Calculated properties

COTe in R3m
functional: AFQMC
cohesion energy: 4.321 eV/atom

KTlIn₂ICl₃ in #6
functional: LDA
remark: doubtful: it includes the strain energy of another functional's geometry
formation energy per atom: -1.13 eV/atom

NiCuAl2 in P4/mmm, +2% biaxial strain in the (001) plane, other dimensions held
functional: PBEsol
calculated energy gap: 0.00 eV

Al6As5Sb in Pm
functional: LDA
average volume per atom: 23.5 Å³ per atom

TaP in Cmcm, +2% biaxial strain in the (001) plane
functional: r2SCAN
calculated energy gap: 0.00 eV
measured: unstrained TaP (I41md): band gap 0 eV (metallic, no gap)

Cd₄SnTe₅ in #139
functional: MACE-MPA-0 (machine-learned potential)
incompressibility: 42 GPa

IrCu₁₁ in #189, +3% biaxial strain in the (11-20) plane, other dimensions held
functional: LDA
density of electronic states g(E) within roughly 0.4 eV on either side of the Fermi level: 0.435 states/eV per atom

BaMoPO₆ in #163
functional: r2SCAN
average volume per atom: 13.7 Å³ per atom

VRu₂Ga in #131
functional: MS0
calculated energy gap: 0.00 eV

CdSn₂ZnO₄ in #44
functional: HSE06+D3
calculated minimum direct band gap: 1.655 eV

Ni₃HgAlGa in #47, -1% biaxial strain in the (001) plane
functional: PBEsol
average volume per atom: 12.8 Å³ per atom

MnGa₂Al₆ in #190
functional: r2SCAN
density of electronic states g(E) within roughly 0.4 eV on either side of the Fermi level: 0.282 states/eV per atom

Ti₆Sb₂O in #12
functional: HSE06
density of electronic states g(E) within roughly 0.2 eV on either side of the Fermi level: 0.573 states/eV per atom

ZnAl₄As₄Se in #160
functional: HSE06
a-axis lattice constant: 4.021 Å
cell parameter along the c axis: 49.26 Å
D_calc: 3.987 g/cm³
average nearest-neighbor distance ⟨dNN⟩: 2.441 Å

Ga₂Al₄N₃P₃ in #8
functional: HSE06
a-axis lattice constant: 18.12 Å
b-axis length: 3.487 Å
cell parameter along the c axis: 5.695 Å
D_calc: 3.528 g/cm³
average nearest-neighbor distance ⟨dNN⟩: 2.023 Å
∠(a, c) of the conventional cell: 90.21 °

Ta₃Co₅ in #65, -3.6% uniaxial strain along [010], other dimensions held
functional: r2SCAN
remark: doubtful
strain energy: 20.56 meV per atom

CsHgN₃O₆ in #146, -3% biaxial strain in the (0001) plane
functional: HSEsol
calculated minimum direct band gap: 3.688 eV

PdAgSn in #99, at 4 GPa
functional: MS2
density of electronic states g(E) within roughly 0.2 eV on either side of the Fermi level: 0.286 states/eV per atom

B2 CaTe, at 1 GPa
functional: PBEsol
average volume per atom: 28.3 Å³ per atom
measured: CaTe (Fm-3m) at ambient pressure: volume 31.93 Å³/atom (diffraction)

Fr2PdF5 in P4/mmm
functional: PBEsol
average volume per atom: 22.6 Å³ per atom

Ag₅S₂Cl in #12
functional: PBEsol
minimum optical phonon frequency ω_min at the Γ point (imaginary modes negative): -36.64 cm-1

C7H5Br2NO2 in P-1, -1.5% uniaxial strain along [001]
functional: HSE06+D3(BJ)
average volume per atom: 12.2 Å³ per atom
measured: unstrained C7H5Br2NO2 (P-1): volume 12.35 Å³/atom (293 K, diffraction)

RhC6N6H3 in P-31m, +2.4% biaxial strain in the (0001) plane, other dimensions held
functional: GLLB-SC
directionally averaged hole effective mass (harmonic mean): 3.706 m0

SnO in #87
functional: rev-vdW-DF2
calculated minimum direct band gap: 1.393 eV
measured: SnO (P4/nmm): smallest direct gap 2.27 eV